Relaxed structures from a DFT study of Au on Al's site in AlF3 (R-3c)

They can include metastable forms and reference structures, such as a clean host or a free molecule. Learned potentials proposed many of the starting structures, and made any amorphous part.

A periodic cell (Al15AuF48, atomic moments summing to 2 μB), relaxed in r2SCAN with forces of up to 0.41 eV/Å left:
64
Lattice="-4.884 -8.4593 0 -9.768 0 0 -4.884 -2.8198 -8.323" pbc="T T T"
F -14.26 -9.883 -7.268
F -11.153 -8.156 -7.327
F -16.078 -8.084 -7.268
F -13.614 -7.409 -7.27
F -6.892 -5.583 -7.33
F -11.248 -3.18 -7.324
F -9.042 -9.722 -7.152
F -8.745 -7.297 -7.234
F -11.714 -5.696 -7.233
F -13.662 -4.223 -7.153
F -8.839 -3.926 -7.236
F -6.59 -2.974 -7.157
Al -14.65 -8.459 -6.243
Al -9.754 -8.398 -6.2
Al -12.159 -4.27 -6.2
Al -7.381 -4.251 -6.203
F -5.869 -4.564 -5.25
F -15.685 -9.502 -5.21
F -10.777 -9.547 -5.241
F -13.228 -8.834 -5.211
F -15.036 -7.041 -5.21
F -10.264 -7.018 -5.197
F -8.322 -5.383 -5.199
F -10.709 -4.519 -5.196
F -12.645 -2.804 -5.249
F -8.355 -8.708 -5.086
F -13.128 -5.326 -5.086
F -7.81 -2.885 -5.087
Al -14.65 -5.64 -4.162
Al -9.765 -5.64 -4.162
Al -12.207 -1.41 -4.162
Al -7.324 -1.41 -4.162
F -11.722 -8.395 -3.238
F -6.404 -5.953 -3.239
F -11.177 -2.572 -3.239
F -6.887 -8.476 -3.077
F -8.821 -6.761 -3.127
F -13.661 -6.715 -3.076
F -11.209 -5.896 -3.125
F -9.268 -4.261 -3.127
F -4.496 -4.238 -3.116
F -6.303 -2.446 -3.115
F -3.847 -1.779 -3.116
F -8.754 -1.732 -3.084
Al -12.152 -7.029 -2.122
Al -7.369 -7.01 -2.124
Al -9.778 -2.88 -2.124
Al -4.882 -2.821 -2.082
F -12.942 -8.306 -1.168
F -5.868 -7.056 -1.171
F -10.489 -1.556 -1.173
F -10.693 -7.354 -1.089
F -7.818 -5.584 -1.092
F -10.786 -3.982 -1.091
F -5.917 -3.871 -1.055
F -3.454 -3.195 -1.058
F -5.272 -1.397 -1.057
F -8.284 -8.101 -1.002
F -12.64 -5.695 -0.996
F -8.378 -3.122 -0.998
Au -4.885 -8.453 -0.013
Al -12.207 -4.23 -0.001
Al -7.324 -4.23 -0.002
Al -4.882 0 -0.002

A periodic cell (Al15AuF48, charge +2), relaxed in r2SCAN with forces of up to 0.33 eV/Å left:
64
Lattice="-4.884 -8.4593 0 -9.768 0 0 -4.884 -2.8198 -8.323" pbc="T T T"
F -14.278 -9.884 -7.278
F -11.136 -8.17 -7.339
F -16.072 -8.067 -7.275
F -13.602 -7.421 -7.275
F -8.758 -7.378 -7.254
F -6.894 -5.561 -7.34
F -11.267 -3.188 -7.332
F -9.066 -9.876 -7.215
F -11.775 -5.653 -7.243
F -13.782 -4.133 -7.222
F -8.772 -3.892 -7.242
F -6.457 -2.918 -7.229
Al -14.65 -8.459 -6.239
Al -9.798 -8.349 -6.166
Al -12.097 -4.258 -6.166
Al -7.404 -4.312 -6.166
F -15.693 -9.506 -5.207
F -10.773 -9.529 -5.24
F -13.225 -8.834 -5.2
F -8.373 -8.763 -5.166
F -15.039 -7.038 -5.199
F -10.315 -6.99 -5.193
F -8.319 -5.44 -5.191
F -13.174 -5.29 -5.179
F -5.89 -4.571 -5.248
F -10.663 -4.488 -5.19
F -7.755 -2.869 -5.169
F -12.632 -2.819 -5.245
Al -14.649 -5.64 -4.163
Al -9.765 -5.639 -4.162
Al -12.208 -1.41 -4.163
Al -7.324 -1.41 -4.163
F -11.775 -8.41 -3.156
F -11.16 -2.516 -3.158
F -6.9 -8.461 -3.08
F -8.868 -6.791 -3.134
F -13.641 -6.708 -3.077
F -6.357 -5.988 -3.146
F -11.213 -5.839 -3.134
F -9.217 -4.288 -3.131
F -4.491 -4.242 -3.127
F -6.306 -2.443 -3.125
F -8.758 -1.75 -3.085
F -3.838 -1.774 -3.118
Al -12.127 -6.967 -2.158
Al -7.433 -7.022 -2.159
Al -9.734 -2.929 -2.158
Al -4.881 -2.821 -2.087
F -13.072 -8.361 -1.098
F -10.758 -7.389 -1.085
F -5.747 -7.144 -1.104
F -7.756 -5.625 -1.083
F -10.775 -3.9 -1.071
F -5.931 -3.857 -1.051
F -10.474 -1.405 -1.11
F -8.264 -8.093 -0.994
F -12.639 -5.718 -0.986
F -3.461 -3.213 -1.05
F -8.395 -3.107 -0.987
F -5.253 -1.396 -1.047
Al -12.208 -4.23 -0.001
Al -7.324 -4.229 -0.002
Au -9.768 -0.002 -0.008
Al -4.881 0 -0.001

A periodic cell (Al15AuF48, charge -2), relaxed in r2SCAN with forces of up to 0.49 eV/Å left:
64
Lattice="-4.884 -8.4593 0 -9.768 0 0 -4.884 -2.8198 -8.323" pbc="T T T"
Au -14.167 -3.119 -7.476
F -9.094 -9.525 -7.354
F -16.093 -8.073 -7.255
F -11.179 -8.079 -7.285
F -13.597 -7.488 -7.309
F -11.669 -5.675 -7.282
F -6.917 -5.571 -7.299
F -11.241 -3.181 -7.293
F -14.28 -9.902 -7.245
F -8.748 -7.2 -7.23
F -8.932 -3.977 -7.242
F -6.777 -2.921 -7.206
F -13.94 -5.113 -7.132
Al -14.651 -8.454 -6.252
Al -12.282 -4.298 -6.261
Al -9.746 -8.38 -6.244
Al -7.4 -4.171 -6.247
F -10.768 -9.539 -5.265
F -15.675 -9.488 -5.207
F -13.223 -8.803 -5.226
F -15.02 -7.018 -5.232
F -10.2 -7.027 -5.164
F -8.338 -5.305 -5.186
F -10.771 -4.572 -5.215
F -5.914 -4.534 -5.204
F -12.597 -2.824 -5.165
F -8.343 -8.753 -5.143
F -7.844 -2.851 -5.057
F -13.107 -5.28 -4.985
Al -12.204 -9.842 -4.169
Al -4.899 -5.619 -4.152
Al -7.317 -9.859 -4.147
Al -9.761 -5.606 -4.13
F -11.689 -8.373 -3.281
F -6.372 -5.949 -3.211
F -11.191 -2.527 -3.201
F -6.906 -8.459 -3.125
F -13.663 -6.682 -3.103
F -8.751 -6.693 -3.1
F -11.2 -5.93 -3.104
F -9.342 -4.19 -3.117
F -4.496 -4.199 -3.112
F -6.299 -2.434 -3.125
F -8.745 -1.69 -3.116
F -3.875 -1.739 -3.12
Al -12.204 -7.045 -2.084
Al -9.781 -2.755 -2.055
Al -4.886 -2.797 -2.08
Al -7.265 -7.054 -2.028
F -12.979 -8.259 -1.227
F -10.709 -7.326 -1.05
F -5.876 -7.197 -1.096
F -7.795 -5.592 -1.075
F -5.875 -3.884 -1.057
F -8.288 -3.151 -1.085
F -3.442 -3.128 -1.066
F -10.386 -1.496 -1.119
F -5.335 -1.394 -1.067
F -8.363 -8.129 -1.039
F -12.622 -5.604 -1.028
F -10.76 -3.951 -1.049
Al -7.316 -4.226 -0.025
Al -2.431 -4.179 -0.001
Al -4.908 -0.005 0

A periodic cell (Al15AuF48, charge -4), relaxed in r2SCAN with forces of up to 0.30 eV/Å left:
64
Lattice="-4.884 -8.4593 0 -9.768 0 0 -4.884 -2.8198 -8.323" pbc="T T T"
Al -17.052 -7.109 -8.266
Al -9.755 -2.889 -8.303
Al -12.073 -7.225 -8.222
F -10.202 -7.302 -7.804
Au -9.034 -10.26 -7.556
F -15.885 -8.216 -7.486
F -6.774 -5.606 -7.355
F -8.84 -4.032 -7.27
F -11.183 -3.248 -7.259
F -6.579 -3.048 -7.255
F -14.186 -9.974 -7.224
F -13.703 -7.329 -7.218
F -11.771 -5.726 -7.229
F -11.8 -8.564 -7.058
F -13.689 -4.257 -7.143
F -8.213 -7.354 -6.799
Al -9.785 -8.457 -6.406
Al -14.626 -8.493 -6.275
Al -7.271 -4.218 -6.298
Al -12.272 -4.317 -6.236
F -15.778 -9.506 -5.322
F -10.816 -9.508 -5.193
F -15.12 -7.093 -5.217
F -10.202 -7.047 -5.239
F -8.302 -5.294 -5.201
F -10.77 -4.615 -5.196
F -5.846 -4.59 -5.208
F -13.365 -8.869 -5.074
F -13.146 -5.442 -5.057
F -12.616 -2.954 -5.078
F -7.786 -2.884 -5.116
F -8.483 -8.843 -4.862
Al -14.665 -5.705 -4.154
Al -9.743 -5.679 -4.172
Al -7.284 -1.427 -4.184
Al -12.206 -1.453 -4.146
F -11.694 -8.411 -3.257
F -6.412 -5.965 -3.255
F -11.023 -2.515 -3.31
F -6.118 -2.413 -3.253
F -6.851 -8.502 -3.113
F -13.675 -6.786 -3.099
F -8.755 -6.768 -3.129
F -11.178 -6.025 -3.113
F -9.327 -4.289 -3.097
F -4.438 -4.315 -3.088
F -8.578 -1.858 -3.037
F -3.678 -1.918 -2.907
Al -12.206 -7.14 -2.058
Al -7.295 -7.087 -2.06
Al -4.894 -2.904 -2.055
Al -9.739 -2.804 -2.001
F -6.207 -3.868 -1.411
F -12.925 -8.432 -1.225
F -5.869 -7.15 -1.209
F -10.889 -3.937 -1.161
F -10.353 -1.49 -1.171
F -7.866 -5.679 -1.054
F -12.589 -5.643 -1.114
F -8.342 -8.196 -1.047
F -10.683 -7.405 -1.039
F -5.324 -1.471 -1.04
F -8.42 -3.28 -0.913
F -3.598 -3.307 -0.878

A periodic cell (Al15AuF48, charge -3, atomic moments summing to 0.7 μB), relaxed in r2SCAN with forces of up to 0.26 eV/Å left:
64
Lattice="-4.884 -8.4593 0 -9.768 0 0 -4.884 -2.8198 -8.323" pbc="T T T"
Al -17.042 -7.111 -8.275
Al -9.739 -2.876 -8.308
Al -12.089 -7.206 -8.238
F -10.194 -7.342 -7.831
Au -9.282 -10.342 -7.593
F -15.863 -8.21 -7.487
F -6.816 -5.637 -7.325
F -8.822 -4.01 -7.262
F -11.186 -3.216 -7.27
F -14.166 -9.963 -7.226
F -13.681 -7.324 -7.21
F -11.749 -5.719 -7.24
F -6.532 -3.069 -7.227
F -13.652 -4.178 -7.142
F -11.778 -8.55 -7.034
F -8.231 -7.502 -6.846
Al -9.866 -8.409 -6.376
Al -14.61 -8.488 -6.268
Al -7.285 -4.231 -6.272
Al -12.229 -4.323 -6.235
F -15.775 -9.497 -5.327
F -10.809 -9.523 -5.197
F -15.106 -7.087 -5.214
F -10.211 -7.036 -5.226
F -8.304 -5.324 -5.204
F -10.753 -4.6 -5.192
F -5.845 -4.591 -5.207
F -13.35 -8.869 -5.067
F -13.137 -5.421 -5.077
F -12.615 -2.916 -5.146
F -7.787 -2.889 -5.11
F -8.503 -8.926 -4.977
Al -14.651 -5.698 -4.155
Al -9.736 -5.661 -4.151
Al -12.201 -1.455 -4.153
Al -7.291 -1.434 -4.168
F -11.03 -2.515 -3.313
F -6.116 -2.413 -3.257
F -11.686 -8.42 -3.239
F -6.393 -5.974 -3.239
F -6.877 -8.488 -3.145
F -13.65 -6.767 -3.102
F -8.758 -6.77 -3.128
F -11.18 -5.995 -3.097
F -9.309 -4.278 -3.092
F -4.43 -4.309 -3.09
F -8.582 -1.842 -3.015
F -3.681 -1.909 -2.93
Al -12.179 -7.129 -2.073
Al -7.29 -7.084 -2.067
Al -4.888 -2.896 -2.059
Al -9.748 -2.803 -2.003
F -6.212 -3.845 -1.407
F -12.95 -8.348 -1.181
F -5.853 -7.172 -1.191
F -10.907 -3.953 -1.181
F -10.363 -1.494 -1.151
F -10.666 -7.398 -1.05
F -8.315 -8.192 -1.043
F -12.626 -5.712 -1.016
F -7.837 -5.685 -1.047
F -5.304 -1.462 -1.037
F -8.437 -3.28 -0.901
F -3.594 -3.321 -0.883

A periodic cell (Al15AuF48, charge -1, atomic moments summing to 1 μB), relaxed in r2SCAN with forces of up to 0.32 eV/Å left:
64
Lattice="-4.884 -8.4593 0 -9.768 0 0 -4.884 -2.8198 -8.323" pbc="T T T"
F -14.256 -9.888 -7.269
F -16.081 -8.087 -7.263
F -11.133 -8.143 -7.331
F -13.607 -7.42 -7.267
F -6.867 -5.593 -7.332
F -11.237 -3.184 -7.326
F -8.739 -7.187 -7.215
F -11.699 -5.705 -7.24
F -8.852 -3.942 -7.244
F -8.852 -9.569 -7.075
F -13.651 -4.281 -7.143
F -6.63 -2.969 -7.147
Al -14.652 -8.463 -6.251
Al -9.704 -8.389 -6.204
Al -12.181 -4.268 -6.215
Al -7.367 -4.244 -6.225
F -5.862 -4.564 -5.25
F -12.668 -2.792 -5.271
F -15.695 -9.49 -5.225
F -10.774 -9.539 -5.248
F -13.237 -8.843 -5.214
F -15.026 -7.041 -5.222
F -10.262 -7.016 -5.196
F -8.32 -5.372 -5.208
F -10.72 -4.534 -5.211
F -13.111 -5.329 -5.056
F -7.814 -2.894 -5.074
F -8.358 -8.642 -4.975
Al -14.648 -5.644 -4.168
Al -9.764 -5.643 -4.167
Al -12.205 -1.414 -4.166
Al -7.323 -1.414 -4.167
F -11.17 -2.645 -3.357
F -11.714 -8.393 -3.261
F -6.418 -5.958 -3.28
F -6.859 -8.494 -3.061
F -8.809 -6.754 -3.123
F -13.666 -6.723 -3.084
F -11.208 -5.914 -3.127
F -9.266 -4.269 -3.138
F -4.503 -4.247 -3.112
F -6.29 -2.444 -3.121
F -3.834 -1.798 -3.11
F -8.755 -1.748 -3.086
Al -12.159 -7.042 -2.112
Al -7.348 -7.018 -2.12
Al -9.824 -2.897 -2.128
Al -4.876 -2.825 -2.083
F -10.677 -1.722 -1.254
F -12.897 -8.317 -1.19
F -5.877 -7.002 -1.194
F -10.677 -7.345 -1.09
F -7.83 -5.581 -1.095
F -10.788 -4.103 -1.121
F -5.921 -3.868 -1.067
F -3.448 -3.202 -1.071
F -5.272 -1.399 -1.066
F -8.292 -8.102 -1.009
F -12.663 -5.698 -1.001
F -8.394 -3.144 -1.003
Al -12.205 -4.234 -0.006
Al -7.322 -4.234 -0.006
Au -9.77 -0.008 -0.009
Al -4.88 -0.004 -0.006

A periodic cell (Al15AuF48, charge +1, atomic moments summing to 1 μB), relaxed in r2SCAN with forces of up to 0.16 eV/Å left:
64
Lattice="-4.884 -8.4593 0 -9.768 0 0 -4.884 -2.8198 -8.323" pbc="T T T"
F -6.861 -5.57 -7.35
F -14.264 -9.889 -7.277
F -16.079 -8.087 -7.272
F -11.139 -8.148 -7.333
F -13.61 -7.423 -7.281
F -11.772 -5.658 -7.253
F -8.78 -3.905 -7.254
F -11.258 -3.182 -7.344
F -9.02 -9.73 -7.15
F -8.736 -7.289 -7.225
F -13.739 -4.144 -7.22
F -6.464 -2.947 -7.206
Al -14.649 -8.464 -6.245
Al -9.753 -8.38 -6.192
Al -7.373 -4.292 -6.2
Al -12.136 -4.247 -6.196
F -12.657 -2.797 -5.274
F -15.683 -9.507 -5.209
F -10.776 -9.531 -5.237
F -13.225 -8.831 -5.206
F -15.037 -7.039 -5.212
F -10.29 -7.008 -5.196
F -8.312 -5.409 -5.201
F -13.162 -5.294 -5.152
F -5.874 -4.569 -5.248
F -10.691 -4.507 -5.208
F -7.762 -2.871 -5.166
F -8.35 -8.698 -5.088
Al -14.647 -5.644 -4.167
Al -9.764 -5.644 -4.167
Al -12.206 -1.414 -4.168
Al -7.322 -1.414 -4.166
F -11.766 -8.416 -3.167
F -6.366 -5.993 -3.184
F -11.179 -2.59 -3.248
F -6.871 -8.489 -3.062
F -8.837 -6.781 -3.128
F -13.654 -6.72 -3.086
F -11.216 -5.878 -3.133
F -9.239 -4.279 -3.138
F -4.49 -4.247 -3.123
F -6.302 -2.456 -3.128
F -8.753 -1.757 -3.097
F -3.845 -1.78 -3.125
Al -12.155 -6.996 -2.133
Al -7.392 -7.04 -2.14
Al -9.777 -2.906 -2.142
Al -4.877 -2.824 -2.089
F -10.51 -1.56 -1.185
F -13.063 -8.34 -1.125
F -10.747 -7.381 -1.08
F -5.791 -7.142 -1.115
F -7.756 -5.63 -1.082
F -10.791 -3.999 -1.109
F -5.918 -3.865 -1.054
F -3.448 -3.2 -1.062
F -5.264 -1.398 -1.057
F -8.27 -8.105 -0.99
F -12.667 -5.717 -0.983
F -8.39 -3.139 -1.001
Al -12.206 -4.234 -0.005
Al -7.322 -4.234 -0.006
Au -9.768 -0.005 -0.005
Al -4.88 -0.004 -0.006

A periodic cell (Al15AuF48, charge -4), relaxed in r2SCAN with forces of up to 0.41 eV/Å left:
64
Lattice="-4.884 -8.4593 0 -9.768 0 0 -4.884 -2.8198 -8.323" pbc="T T T"
Al -17.005 -7.108 -8.298
Al -14.535 -11.191 -8.203
F -14.378 -9.253 -8.136
Au -6.1 -2.677 -7.578
F -11.236 -3.207 -7.414
F -11.094 -8.112 -7.293
F -8.725 -7.26 -7.278
F -11.589 -5.694 -7.262
F -6.824 -5.721 -7.287
F -8.83 -4.173 -7.327
F -8.935 -9.685 -7.188
F -13.493 -7.333 -7.237
F -13.598 -4.232 -7.205
F -16.128 -8.116 -7.115
F -14.292 -10.573 -6.452
Al -14.527 -8.678 -6.403
Al -9.644 -8.475 -6.252
Al -12.188 -4.237 -6.307
Al -7.272 -4.213 -6.31
F -13.069 -8.889 -5.328
F -14.826 -7.13 -5.265
F -12.541 -2.762 -5.271
F -10.153 -7.049 -5.21
F -8.29 -5.347 -5.199
F -5.804 -4.691 -5.245
F -10.717 -4.557 -5.215
F -10.631 -9.517 -5.121
F -15.628 -9.364 -5.078
F -13.038 -5.302 -5.069
F -8.275 -8.679 -5.047
F -7.658 -3.021 -4.918
Al -14.574 -5.709 -4.23
Al -9.728 -5.647 -4.163
Al -7.255 -1.465 -4.195
Al -12.137 -1.406 -4.151
F -11.778 -8.431 -3.306
F -6.338 -6.039 -3.342
F -11.152 -2.614 -3.249
F -8.719 -1.765 -3.167
F -13.596 -6.679 -3.109
F -8.704 -6.706 -3.121
F -11.144 -6.014 -3.106
F -9.299 -4.252 -3.107
F -4.487 -4.252 -3.139
F -3.792 -1.82 -3.144
F -6.87 -8.517 -3.033
F -6.236 -2.423 -3.04
Al -7.221 -7.026 -2.078
Al -9.73 -2.814 -2.067
Al -4.793 -2.836 -2.06
Al -12.221 -7.19 -2.049
F -13.137 -8.294 -1.196
F -10.735 -7.662 -1.23
F -5.747 -7.027 -1.237
F -7.661 -5.515 -1.158
F -10.376 -1.558 -1.194
F -8.306 -8.101 -1.095
F -3.322 -3.274 -1.124
F -8.244 -3.139 -1.056
F -12.498 -5.725 -0.988
F -10.67 -4.033 -1.025
F -5.796 -3.901 -1.038
F -5.13 -1.462 -1.032
Al -7.24 -4.211 0.001

A periodic cell (Al15AuF48, charge +2), relaxed in HSE06:
64
Lattice="-4.884 -8.4593 0 -9.768 0 0 -4.884 -2.8198 -8.323" pbc="T T T"
F -14.297 -9.885 -7.278
F -11.125 -8.16 -7.343
F -16.062 -8.052 -7.277
F -13.592 -7.44 -7.278
F -6.905 -5.557 -7.343
F -11.269 -3.203 -7.344
F -9.074 -9.896 -7.24
F -8.74 -7.391 -7.238
F -11.795 -5.654 -7.236
F -13.797 -4.11 -7.242
F -8.763 -3.874 -7.236
F -6.423 -2.913 -7.239
Al -14.65 -8.459 -6.24
Al -9.799 -8.35 -6.165
Al -12.096 -4.257 -6.164
Al -7.403 -4.313 -6.164
F -10.785 -9.525 -5.254
F -5.891 -4.581 -5.255
F -12.62 -2.813 -5.255
F -15.7 -9.487 -5.201
F -13.235 -8.856 -5.202
F -8.385 -8.774 -5.161
F -15.013 -7.036 -5.202
F -10.313 -6.99 -5.193
F -8.322 -5.438 -5.191
F -13.17 -5.268 -5.16
F -10.661 -4.489 -5.192
F -7.741 -2.877 -5.16
Al -14.65 -5.64 -4.163
Al -9.766 -5.64 -4.163
Al -12.208 -1.41 -4.163
Al -7.324 -1.41 -4.163
F -11.79 -8.402 -3.165
F -6.362 -6.011 -3.165
F -11.146 -2.505 -3.164
F -6.911 -8.466 -3.07
F -8.871 -6.79 -3.134
F -13.641 -6.698 -3.07
F -11.209 -5.841 -3.134
F -9.218 -4.29 -3.133
F -4.518 -4.243 -3.124
F -6.297 -2.423 -3.123
F -8.746 -1.754 -3.071
F -3.832 -1.793 -3.124
Al -12.129 -6.966 -2.161
Al -7.436 -7.023 -2.161
Al -9.733 -2.931 -2.161
Al -4.882 -2.82 -2.086
F -13.108 -8.366 -1.086
F -10.768 -7.405 -1.089
F -5.733 -7.168 -1.083
F -7.736 -5.625 -1.089
F -10.792 -3.888 -1.087
F -10.459 -1.383 -1.085
F -8.262 -8.076 -0.982
F -12.627 -5.722 -0.983
F -5.939 -3.839 -1.047
F -3.47 -3.227 -1.048
F -8.406 -3.119 -0.982
F -5.234 -1.394 -1.047
Al -12.208 -4.23 -0.001
Al -7.324 -4.23 -0.001
Au -9.765 0 -0.002
Al -4.882 0 -0.001

A periodic cell (Al15AuF48, charge +1, net moment 1 μB), relaxed in HSE06:
64
Lattice="-4.884 -8.4593 0 -9.768 0 0 -4.884 -2.8198 -8.323" pbc="T T T"
F -6.879 -5.567 -7.35
F -14.284 -9.89 -7.279
F -16.069 -8.07 -7.274
F -11.129 -8.132 -7.333
F -13.6 -7.441 -7.282
F -11.251 -3.199 -7.343
F -9.055 -9.733 -7.151
F -8.726 -7.303 -7.222
F -11.793 -5.657 -7.249
F -13.736 -4.103 -7.234
F -8.772 -3.889 -7.25
F -6.439 -2.97 -7.225
Al -14.65 -8.464 -6.246
Al -9.75 -8.38 -6.19
Al -7.376 -4.29 -6.198
Al -12.135 -4.249 -6.192
F -5.881 -4.582 -5.252
F -12.642 -2.797 -5.278
F -15.694 -9.489 -5.21
F -10.786 -9.516 -5.238
F -13.236 -8.851 -5.208
F -15.016 -7.039 -5.212
F -10.274 -7.007 -5.197
F -8.319 -5.395 -5.2
F -10.699 -4.519 -5.206
F -7.743 -2.874 -5.164
F -8.36 -8.712 -5.082
F -13.169 -5.277 -5.15
Al -14.648 -5.644 -4.167
Al -9.764 -5.644 -4.167
Al -12.206 -1.414 -4.167
Al -7.322 -1.414 -4.167
F -11.169 -2.576 -3.252
F -11.785 -8.414 -3.17
F -6.36 -6.01 -3.185
F -6.886 -8.491 -3.056
F -8.829 -6.768 -3.128
F -13.647 -6.705 -3.082
F -11.209 -5.893 -3.134
F -9.255 -4.281 -3.138
F -4.513 -4.248 -3.123
F -6.292 -2.436 -3.127
F -8.743 -1.772 -3.096
F -3.834 -1.799 -3.124
Al -12.153 -6.997 -2.136
Al -7.393 -7.038 -2.142
Al -9.778 -2.908 -2.145
Al -4.878 -2.824 -2.089
F -10.473 -1.554 -1.183
F -13.09 -8.317 -1.109
F -10.756 -7.399 -1.085
F -5.792 -7.184 -1.101
F -7.735 -5.63 -1.085
F -10.803 -3.984 -1.112
F -5.928 -3.846 -1.052
F -3.459 -3.218 -1.06
F -5.244 -1.398 -1.055
F -8.277 -8.088 -0.991
F -12.649 -5.72 -0.984
F -8.399 -3.156 -1.002
Al -12.206 -4.234 -0.006
Al -7.322 -4.234 -0.006
Au -9.765 -0.004 -0.005
Al -4.88 -0.004 -0.006

A periodic cell (Al15AuF48, net moment 2 μB), relaxed in HSE06:
64
Lattice="-4.884 -8.4593 0 -9.768 0 0 -4.884 -2.8198 -8.323" pbc="T T T"
F -14.276 -9.884 -7.268
F -16.07 -8.072 -7.268
F -11.147 -8.146 -7.333
F -13.606 -7.424 -7.27
F -6.906 -5.583 -7.333
F -11.246 -3.192 -7.334
F -9.078 -9.737 -7.159
F -8.737 -7.312 -7.233
F -11.73 -5.697 -7.231
F -13.658 -4.187 -7.159
F -8.833 -3.912 -7.232
F -6.562 -2.996 -7.159
Al -14.65 -8.459 -6.243
Al -9.755 -8.403 -6.204
Al -12.164 -4.267 -6.204
Al -7.378 -4.249 -6.204
F -10.792 -9.54 -5.25
F -5.875 -4.579 -5.251
F -12.629 -2.799 -5.252
F -15.692 -9.485 -5.208
F -13.238 -8.85 -5.211
F -15.015 -7.041 -5.211
F -10.253 -7.019 -5.2
F -8.326 -5.371 -5.199
F -10.717 -4.527 -5.199
F -8.365 -8.722 -5.087
F -13.135 -5.309 -5.085
F -7.795 -2.885 -5.087
Al -14.65 -5.64 -4.163
Al -9.766 -5.64 -4.163
Al -12.208 -1.41 -4.163
Al -7.324 -1.41 -4.163
F -11.736 -8.394 -3.239
F -6.397 -5.97 -3.24
F -11.166 -2.557 -3.238
F -6.903 -8.48 -3.073
F -8.815 -6.752 -3.126
F -13.657 -6.7 -3.074
F -11.205 -5.908 -3.127
F -9.279 -4.26 -3.126
F -4.516 -4.238 -3.115
F -6.294 -2.429 -3.115
F -3.839 -1.794 -3.117
F -8.74 -1.74 -3.075
Al -12.154 -7.03 -2.121
Al -7.367 -7.012 -2.121
Al -9.776 -2.876 -2.121
Al -4.882 -2.82 -2.082
F -12.97 -8.284 -1.166
F -5.873 -7.091 -1.167
F -10.454 -1.542 -1.166
F -10.699 -7.368 -1.094
F -7.802 -5.582 -1.095
F -10.795 -3.967 -1.092
F -5.926 -3.855 -1.055
F -3.461 -3.207 -1.057
F -5.255 -1.396 -1.057
F -8.285 -8.087 -0.991
F -12.625 -5.696 -0.993
F -8.385 -3.133 -0.992
Al -12.208 -4.23 -0.001
Al -7.324 -4.23 -0.001
Au -9.766 0 -0.002
Al -4.882 0 -0.001

A periodic cell (Al15AuF48, charge -1, net moment 1 μB), relaxed in HSE06 with forces of up to 0.11 eV/Å left:
64
Lattice="-4.884 -8.4593 0 -9.768 0 0 -4.884 -2.8198 -8.323" pbc="T T T"
F -14.27 -9.889 -7.267
F -16.076 -8.079 -7.263
F -11.127 -8.133 -7.336
F -13.599 -7.432 -7.265
F -6.877 -5.589 -7.337
F -11.237 -3.195 -7.337
F -8.736 -7.197 -7.218
F -11.711 -5.707 -7.239
F -8.849 -3.933 -7.241
F -8.884 -9.58 -7.077
F -13.648 -4.245 -7.15
F -6.604 -2.988 -7.149
Al -14.652 -8.463 -6.251
Al -9.706 -8.39 -6.205
Al -12.187 -4.266 -6.22
Al -7.365 -4.241 -6.227
F -10.789 -9.534 -5.259
F -5.866 -4.578 -5.252
F -12.656 -2.788 -5.276
F -15.702 -9.477 -5.225
F -13.247 -8.858 -5.213
F -15.009 -7.042 -5.222
F -10.254 -7.016 -5.197
F -8.323 -5.36 -5.206
F -10.729 -4.541 -5.213
F -13.122 -5.318 -5.062
F -7.802 -2.894 -5.072
F -8.366 -8.651 -4.972
Al -14.648 -5.644 -4.167
Al -9.764 -5.643 -4.167
Al -12.206 -1.414 -4.167
Al -7.322 -1.414 -4.167
F -11.162 -2.635 -3.361
F -11.725 -8.393 -3.263
F -6.407 -5.969 -3.274
F -6.871 -8.499 -3.057
F -13.662 -6.709 -3.083
F -8.8 -6.745 -3.122
F -11.205 -5.926 -3.128
F -9.274 -4.271 -3.137
F -4.519 -4.246 -3.112
F -6.282 -2.43 -3.121
F -8.74 -1.753 -3.075
F -3.826 -1.81 -3.109
Al -12.163 -7.045 -2.109
Al -7.342 -7.021 -2.115
Al -9.823 -2.897 -2.128
Al -4.876 -2.824 -2.083
F -10.644 -1.708 -1.252
F -12.923 -8.3 -1.188
F -5.88 -7.04 -1.185
F -10.679 -7.355 -1.094
F -7.818 -5.58 -1.095
F -10.792 -4.092 -1.116
F -5.929 -3.855 -1.069
F -3.452 -3.21 -1.072
F -5.258 -1.398 -1.067
F -8.291 -8.092 -0.998
F -12.652 -5.699 -0.997
F -8.401 -3.154 -0.998
Al -12.206 -4.234 -0.006
Al -7.322 -4.234 -0.005
Au -9.768 -0.006 -0.007
Al -4.88 -0.004 -0.006
